crystal  space group  case  measured  theory  remark  result
Sb3Al4P4As3  No. 160  -  -  MACE-MPA-0 (machine-learned potential)  without LO-TO splitting  maximum zone-center phonon frequency (no LO-TO splitting) 434 cm⁻¹
Ge5SSe2Te2  No. 8  -  -  PET-OMat-S (machine-learned potential)  -  formation energy -0.2 eV per atom
WMoS2Se2  Pm  +3% biaxial strain in the (001) plane  -  r²SCAN+D3(BJ)  -  cell parameter a 5.776 angstrom; lattice constant b 3.334 angstrom; c-axis lattice parameter 6.519 angstrom; density 6.948 g/cm^3; mean nearest-neighbour (NN) spacing 2.465 angstrom; shortest center-to-vertex distance in the W coordination polyhedron 2.420 angstrom
MoWS3Se  Pm  -  -  DFT-HSE06  -  calculated E_gap 1.4 eV
HfZrGe2O8  No. 82  (001)-plane biaxial strain: +1.5%  -  DFT-PBE  -  effective mass of electrons 0.87 m_e
ZnGeN2  No. 187  -  ZnGeN2 (Pna21): volume 11.40 Å³/atom (diffraction)  PBE+D3(BJ)  -  V/N 13 Å^3/atom
AsTaO4  Cmmm  -  -  optB88-vdW  -  calculated direct band gap 1.289 eV
L12 PdCo3  -  -  -  DFT-PBE  -  ΘD (elastic) 451.6 K
Mo4SSeTe6  -  sheet, -3% biaxial strain in its plane  -  DFT-PBEsol  -  mean nearest-neighbour (NN) spacing 2.597 angstrom; out-of-plane distance between the outermost atoms 11.07 angstrom; shortest center-to-vertex distance in the Te coordination polyhedron 2.677 angstrom; first-shell Te bond distance (max.) 2.777 angstrom
LiBiZr2O6  P4/mmm  -  -  WC  -  calculated direct band gap 2.316 eV
In2AsSb  No. 115  -  -  PET-OMat-S (machine-learned potential)  -  lowest ω_opt(Γ) (< 0 if imaginary) 43.58 cm⁻¹
SrSc2SnO6  No. 155  under an applied pressure of 12 GPa  -  rigid-ion Morse (force field)  -  V/N 12 Å^3/atom
CaCd2Zn5O8  P3m1  -  -  DFT-PBEsol  -  V/N 13 Å^3/atom
TiNiZn2  No. 123  -  -  DFT-PBE  doubtful: it includes the strain energy of another functional's geometry  formation energy -0.2 eV per atom
cubic LaAlO3  Pm-3m  -  volume 11.11 Å³/atom (diffraction)  DFT-PBEsol  -  V/N 11 Å^3/atom
Sn2ZnCd3SSe5  P3m1  -  -  RPBE  -  formation energy -0.5 eV per atom